Simulation summary

| crystal | space group | case | experiment | functional | remark | result |
|---|---|---|---|---|---|---|
| rhombohedral B2 N1 P1 (11-20) | R3m, rhombohedral | 7.3 Å thick film | - | HSE06 | - | calculated band gap 1.1 eV |
| MoNi | P4/mmm | (110) surface, 9.2 Å film | - | PBEsol | - | surface energy 2.9 J/m2 |
| rhombohedral Ge1 Si1 Sn2 (11-20) | R3m, rhombohedral | H-terminated 4.3 Å slab | - | PBEsol | - | surface energy relative to the bulk and H2 molecules 0.354 J/m² |
| monoclinic Pt2 Si4 Ti1 Zr1 | Pm, monoclinic | neutral Zr-site vacancy (VZr), 32-atom supercell, referenced to the pure elements | - | PBE | - | defect formation energy 2.3 eV |
| orthorhombic Ge1 Si3 W2 | Cmmm, orthorhombic | neutral H at an interstitial site (H<sub>i</sub>), periodic cell with 24 atoms | - | PBEsol | - | largest shift of a host atom 0.135 Å |
| L12 FeNi<sub>3</sub> | - | - | saturation moment per atom 1.183 μB (magnetic induction) | PBE | - | net moment 1.2 μB/atom |
| trigonal Al1 As1 Ga1 Sb1 | P3m1, trigonal | - | - | PBE | - | lattice constant a 4.235 Å; lattice constant c 6.956 Å |
| trigonal C1 Si2 | P-3m1, trigonal | - | - | PBEsol | - | lattice constant a 3.197 Å; lattice constant c 8.644 Å; density 2.959 g/cm³; mean distance to the nearest neighbour 1.909 Å; shortest distance between two atoms 1.893 Å |
| TiO2-II | Pbcn | - | TiO2 (Pbcn): band gap 3.18 eV (powder, nanostructure, valence-loss EELS and UV-VIS diffuse reflectance) | B3LYP | - | calculated widest gap near the Fermi level 4.471 eV; calculated gap between filled and empty levels 4.471 eV |
| Cr | - | (001)-oriented film, around 10 angstroms thick, outermost chromium swapped out for nickel | - | PBE | doubtful | mean distance to the nearest neighbour 2.447 Å; height between the outermost atoms 8.410 Å; distance from a replaced site to the nearest atom of the rest of the film 2.443 Å |
| monoclinic S2 Se1 Zr1 | Pm, monoclinic | two-dimensional (2D) nanosheet, 1 ML | - | LDA | doubtful: it includes the strain energy of another functional's geometry | energy of formation -1.3 eV/atom |
| Mo2SSe3 | P3m1 | neutral Mo vacancy (next to 3 S and 3 Se), 24-atom cell | - | rev-vdW-DF2 | - | calculated gap between filled and empty levels 0.000 eV |
| trigonal Mg1 O4 Zn3 | P3m1, trigonal | Cu atom occupying a Mg lattice site (CuMg), sublattice concentration 1/4 | - | PBEsol | - | lattice constant a 3.243 Å; lattice constant c 10.40 Å; mean distance from the doped site to its 4 nearest neighbours 1.981 Å; change in volume per atom -0.158 % |
| VMoN2 | P-6m2 | Sb substituting for Mo, 1 in 8 | - | PBEsol | doubtful: the average over energy may be far from the value at the Fermi level itself, and can even change the other way | density of states within about 0.4 eV of the Fermi level 0.507 states/eV per atom |
| orthorhombic Mg1 S1 Se1 Zn1 | Pmm2, orthorhombic | As atom occupying a Se lattice site (AsSe), sublattice concentration 1/8 | - | MACE-MPA-0 (machine-learned potential) | - | substitution energy 1.9 eV |
| WMoS3Se | - | Sc substituting for Mo in a sheet, 25% Sc | - | r²SCAN | - | height between the outermost atoms 3.259 Å; mean distance from the doped site to its 6 nearest neighbours 2.564 Å; change in area per atom 3.988 % |
| trigonal B6 N3 P2 Sb1 | P31m, trigonal | - | - | PBE | - | density of states within about 0.4 eV of the Fermi level 0.057 states/eV per atom; highest zone-centre vibration of the computed cell 934.2 cm⁻¹ |
| M'-YTaO4 | P2/c | neutral Y vacancy, 24-atom cell | - | rev-vdW-DF2 | - | net spin moment of the cell 3.001 μB; largest spin moment on one atom 0.425 μB |
| cubic Mn1 S1 | Fm-3m, cubic | Cr atom occupying a Mn lattice site (CrMn), sublattice concentration 1/16 | - | PBEsol | not the ground state | lattice constant a 4.955 Å; mean distance from the doped site to its 6 nearest neighbours 2.430 Å; change in volume per atom 0.351 % |
| rhombohedral Al3 Ni1 (11-20) | R-3m, rhombohedral | 5.7 Å thick film | - | r²SCAN+rVV10 | - | density of states within about 0.2 eV of the Fermi level 0.520 states/eV per atom |
| graphite (C) | P63/mmc | Si substituting for C (site 1 of 2), 1 in 36 | - | rev-vdW-DF2 | - | lattice constant a 2.488 Å; lattice constant c 6.586 Å; mean distance from the doped site to its 3 nearest neighbours 1.745 Å; change in volume per atom 1.889 % |
| orthorhombic Co2 Fe1 Mn1 (010) | Immm, orthorhombic | 6.1 Å thick film | - | PBE | doubtful | density of states within about 0.2 eV of the Fermi level 1.014 states/eV per atom |
| tetragonal C1 Hf2 N7 Ti6 | I4/mmm, tetragonal | Sn atom occupying a Ti lattice site (SnTi) (next to 1 C and 5 N), sublattice concentration 1/12 | - | PBE | - | density of states within about 0.4 eV of the Fermi level 0.403 states/eV per atom |
| ZnO | F-43m | - | ZnO (P63mc): transverse speed of sound 2945 m/s (single crystal, thickness shear mode), Debye temperature 419 K (298 K, from elastic constants, sound velocities); ZnO (hexagonal, point group 6mm, P63mc): longitudinal speed of sound 6400 m/s (single crystal, extensional mode) | PBE | - | longitudinal speed of sound in a polycrystal 5.786 km/s; transverse speed of sound in a polycrystal 2.732 km/s; elastic Debye temperature 396.4 K |
| CaMg3O4 | Pm-3m | - | - | PBE | - | density 3.359 g/cm³; mean distance to the nearest neighbour 2.220 Å; lattice constant a 4.439 Å; mean distance from Ca to its 6 nearest neighbours 2.220 Å; mean distance from Mg to its 6 nearest neighbours 2.220 Å |
| triclinic Ge1 O6 Si1 Sn1 | P1, triclinic | - | - | MACE-MPA-0 (machine-learned potential) | - | transverse speed of sound in a polycrystal 2.375 km/s; elastic Debye temperature 315.0 K |
| TaNb3N4 | Pmm2 | neutral Nb-on-Ta antisite, 32-atom cell, from the pure elements | - | r²SCAN | - | defect formation energy -0.2 eV |
| rhombohedral Ga1 In1 N1 Sb1 (11-20) | R3m, rhombohedral | 7.7 Å thick film | - | PBE | doubtful: the gap is so narrow that the bands may be crossed or inverted | calculated band gap 0.1 eV |
| Li6VBr2Cl6 | Fm-3m | - | - | r²SCAN | - | largest spin moment on one atom 2.648 μB; energy of mixing from Li6VCl8 and Li6VBr8 in the Fm-3m structure 12.00 meV/atom |
| Si-II | - | substitutional Ga atom (GaSi), sublattice concentration 1/32 | - | r²SCAN | - | density of states within about 0.4 eV of the Fermi level 0.348 states/eV per atom |
| trigonal S1 Se1 Ti1 | P-3m1, trigonal | two-dimensional (2D) nanosheet, 1 ML | - | PBE+D3(BJ) | - | calculated smallest direct gap 0.843 eV |
| wurtzite InAs | P63mc | (10-10) surface, 11.3 Å film | InAs (wurtzite, P63mc): band gap 0.48 eV (nanostructure, 10 K, polarized photocurrent spectroscopy) | RPBE | - | calculated smallest direct gap 0.661 eV |